Calculated properties

Crystal	Space group	Case	Functional	Remark	Result	measured
Cr$_4$AgHgSe$_8$	No. 216	AFM ↑↑↓↓	HSE06	-	maximum atom-resolved spin moment 2.886 Bohr magnetons; ΔE relative to the FM-initialised state 74.31 meV per Cr atom	-
FrCrS$_2$	No. 166	ferromagnetic alignment	WC+U	-	maximum atom-resolved spin moment 3.094 Bohr magnetons	-
Mn$_2$V$_3$GaS$_8$	No. 166	-	HSE06	not the ground state	maximum atom-resolved spin moment 4.450 Bohr magnetons	-
SrRuTeO$_6$	No. 163	-	HSE06	-	maximum atom-resolved spin moment 1.582 Bohr magnetons	-
Co$_2$FeSi	No. 225	-	PBEsol+SOC	-	maximum atom-resolved spin moment 2.668 Bohr magnetons; maximum absolute m$_{orb}$ over all atomic sites 0.068 Bohr magnetons	ordered moment 2.6 μB (L2_1 full Heusler, for Fe, 300 K, XMCD at L2)
Cr$_2$MoMnO$_8$	No. 8	-	HSE06	-	maximum atom-resolved spin moment 3.428 Bohr magnetons	-
K$_2$NiPbO$_4$	No. 10	ferromagnetic order	AM05+U	-	maximum atom-resolved spin moment 1.763 Bohr magnetons	-
Mn$_6$Te$_5$S	No. 146	[11$\bar{2}$0] axis strained by +1.6%, remaining dimensions unchanged	PBEsol	-	maximum atom-resolved spin moment 3.790 Bohr magnetons; elastic strain energy 1.103 meV atom⁻¹; uniaxial stress (tension positive) 1.119 GPa	-
Hf$_3$MnPd$_{12}$	No. 123	under +4.5% shear between [001] and [110]	r2SCAN	doubtful: the result may have an error that comes from the set-up or the analysis	maximum atom-resolved spin moment 4.351 Bohr magnetons	-
SrCuF$_4$	No. 140	-	LDA	-	maximum atom-resolved spin moment 0.655 Bohr magnetons	-
VTiTaO6	P42nm	-	r2SCAN	-	maximum atom-resolved spin moment 1.769 Bohr magnetons	-
Co$_2$CrGaO$_6$	No. 146	biaxially strained by +1.6% in the (0001) plane	vdW-DF-C09	-	maximum atom-resolved spin moment 2.473 Bohr magnetons	-
HoSCl	No. 59	-0.75% strain applied along the [001] axis	HSE06+D3(BJ)	-	maximum atom-resolved spin moment 3.938 Bohr magnetons	-
LaCrC$_2$	No. 38	magnetic moments in a 120° spiral	PBEsol	-	maximum atom-resolved spin moment 0.825 Bohr magnetons; density of electronic states g(E) within roughly 0.4 eV on either side of the Fermi level 0.694 states/eV per atom	-
Lu$_2$Mn$_2$O$_3$Se$_2$	No. 139	-	r2SCAN	not the ground state	maximum atom-resolved spin moment 4.400 Bohr magnetons	-
Pb$_2$MnO$_3$	No. 164	-	PBEsol	-	maximum atom-resolved spin moment 3.275 Bohr magnetons	-